- α-CsPbI3 (Pm-3m, #221): SCAN hole eff. mass (directional harmonic avg.) 0.135 m0
- rubidium palladium selenide (Rb2Pd3Se4) (Fddd, #70), +0.75% (001) biaxial strain: PBEsol a-axis length 6.396 Å, cell parameter along the b axis 11.16 Å, c lattice constant 26.72 Å, density 5.613 g/cm³, mean nearest-neighbour (NN) spacing 2.707 Å, minimum first-shell distance around Se 2.455 Å [measured: Rb2Pd3Se4 (orthorhombic Fddd, layered kagome): a = 11.075, b = 27.094, c = 6.355 Å (powder XRD, on the paper's own axes)]
- cubic WO3, +2% (110) biaxial strain: PBEsol theoretical minimum direct energy gap 1.474 eV [measured: unstrained WO3 (P21/c): smallest direct gap 3.5 eV (direct optical gap, photoelectrochemical)]
- tungsten molybdenum oxide (W3MoO12) (Cm, #8), pressurized to 5 GPa: r2SCAN mean atomic volume 13.6 A^3/atom